DFT results

| crystal | symmetry | case | theory | remark | result | observed |
|---|---|---|---|---|---|---|
| ScInN2 | P3m1 | -3% biaxial strain in the (0001) plane, other dimensions held | revPBE+D3(BJ)-ATM | - | static dielectric constant 11.8 | - |
| hexagonal TaWCu6 | P-6m2 | - | PET-OMat-S (machine-learned potential) | - | V/N 13.2 Å³/atom | - |
| tetragonal CaZnO2 | P-4m2 | -0.75% biaxial strain parallel to (001) | rigid-ion Morse (force field) | doubtful: it relaxed to a cell whose proportions differ from the given one's by over 8% | V/N 12.6 Å³/atom | - |
| delafossite CuInO2 | R-3m | -3% uniaxial strain along [0001] | GGA-PBE | - | unit-cell parameter a 3.403 angstrom; length of lattice vector c 16.99 angstrom; density 6.147 g/cm³; ⟨d_NN⟩ 1.919 angstrom; shortest center-to-vertex distance in the Cu coordination polyhedron 1.823 angstrom; maximum first-shell bond length around copper 1.823 angstrom | unstrained CuInO2 (R-3m): a = 3.292, c = 17.388 Å (diffraction) |
| B2 cesium bromide | - | - | optB86b-vdW | doubtful | hole effective mass m_h* harmonically averaged over directions 1.083 m_e | - |
| rhombohedral SiGe | R3m | +0.5% biaxial strain parallel to (11-20) | GFN1-xTB (tight binding) | - | V/N 23.2 Å³/atom | - |
| rhombohedral CdZnO2 | R-3m | - | GGA-PBE | doubtful | density of states within about 0.2 eV of the Fermi energy 0.016 states/eV per atom | - |
| monoclinic ZrTiS4 | P21/m | - | HSE | - | computed lowest direct bandgap 1.336 eV | - |
| rhombohedral BiAuNAs | R3m | at 3 GPa | r²SCAN | - | V/N 21.3 Å³/atom | - |
| hexagonal InAlO3 | P63/mmc | -1% biaxial strain parallel to (10-10) | LDA | doubtful | hole effective mass m_h* harmonically averaged over directions 1.406 m_e | - |
| Ge3Si5 | Amm2 | - | WC | doubtful: the gap is so narrow that the bands may be inverted | hole effective mass m_h* harmonically averaged over directions 0.161 m_e | - |
| trigonal SnGe | P3m1 | - | r2SCAN+D3(BJ) | doubtful: it includes the strain energy of another functional's geometry | E_form 0.09 eV/atom | - |
| InScSeTe2 | R3m | - | LDA | - | E_form -0.84 eV/atom | - |
| orthorhombic GaAlNP | Pmc21 | -0.75% biaxial strain parallel to (001) | GGA-PBEsol | - | unit-cell parameter a 3.480 angstrom; unit-cell edge length b 5.993 angstrom; length of lattice vector c 5.707 angstrom; density 3.954 g/cm³; ⟨d_NN⟩ 2.035 angstrom; shortest center-to-vertex distance in the Al coordination polyhedron 1.897 angstrom | - |
| LaMnAu2 | P4/mmm | - | r²SCAN | doubtful: it includes the strain energy of another functional's geometry | E_form -0.55 eV/atom | - |
| α-silicon nitride | P31c | -1.5% biaxial strain parallel to (0001) | GGA-PBE | - | strain component in the direction normal to (0001) 0.865 % | - |
| FePtAuNi | Pmmm | - | GGA-PBE | not the ground state | V/N 14.3 Å³/atom | - |
| cubic SbF3 (antimony trifluoride) | Pm-3m | - | PET-MAD-S 1.6 (machine-learned potential) | - | softest optical mode frequency at q = 0 (negative if unstable) -277.5 1/cm | - |
| SnGeSi3 | Cm | - | PET-OMat-S (machine-learned potential) | - | G_H 43.75 GPa; aggregate Young's modulus Y (VRH) 107.5 GPa | - |
| rhombohedral CdHgSSe | R3m | -3% biaxial strain parallel to (0001) | vdW-DF-cx | - | energy difference ΔE with respect to the unstrained lattice 12.33 meV/atom; ⟨σ_∥⟩ (tension positive) -2.394 GPa | - |
| tetragonal AlBP2 | P-4m2 | - | GGA-PBEsol | - | E_form -0.25 eV/atom | - |
| tetragonal CdZnTe2 | P-4m2 | -0.8% [001] uniaxial strain | GGA-PBE | - | m_e* 0.06 m_e | - |
| monoclinic MnFe3 | C2/m | - | LDA | doubtful | V/N 9.7 Å³/atom | - |
| monoclinic LiNbO2S | Cc | +0.75% biaxial strain parallel to (001) | GGA-PBEsol | - | unit-cell parameter a 9.596 angstrom; unit-cell edge length b 5.692 angstrom; length of lattice vector c 6.117 angstrom; density 4.091 g/cm³; ⟨d_NN⟩ 2.007 angstrom; shortest center-to-vertex distance in the Nb coordination polyhedron 1.846 angstrom | - |
| ZrTiO4 | Cmmm | -0.8% biaxial strain in the (100) plane | GGA-PBEsol | - | energy difference ΔE with respect to the unstrained lattice 2.515 meV/atom; ⟨σ_∥⟩ (tension positive) -4.385 GPa | - |
| monoclinic Pb3Si4C5Ge2 | Cm | - | GGA-PBEsol | - | density 6.672 g/cm³; ⟨d_NN⟩ 2.066 angstrom; unit-cell edge length b 3.159 angstrom; length of lattice vector c 10.29 angstrom; β (conventional cell) 99.58 °; mean first-shell distance ⟨R⟩ for the Pb site 2.632 angstrom | - |
| rhombohedral Li2TaNbO6 | R3 | +1.5% equibiaxial strain in (0001), other strain components zero | GGA-PBE | - | computed lowest direct bandgap 3.520 eV | - |
| K2HfF6 | C2/c | +2% biaxial strain in the (001) plane | LDA | doubtful | hole effective mass m_h* harmonically averaged over directions 7.180 m_e | - |
| trigonal Mo2SeTe3 | P3m1 | +1.5% biaxial strain parallel to (0001) | rev-vdW-DF2 | - | strain component in the direction normal to (0001) -0.731 % | - |
| trigonal GaBPSb | P3m1 | +0.8% biaxial strain parallel to (10-10) | LDA | - | V/N 18.9 Å³/atom | - |
| trigonal Rb2PtF6 (rubidium hexafluoroplatinate(IV)) | P-3m1 | - | PET-MAD-S 1.6+D3(BJ) (machine-learned potential) | - | E_form -2.43 eV/atom | - |
| tetragonal Cd2SnMgO4 | P4mm | - | r2SCAN+D3(BJ) | - | E_form -1.46 eV/atom | - |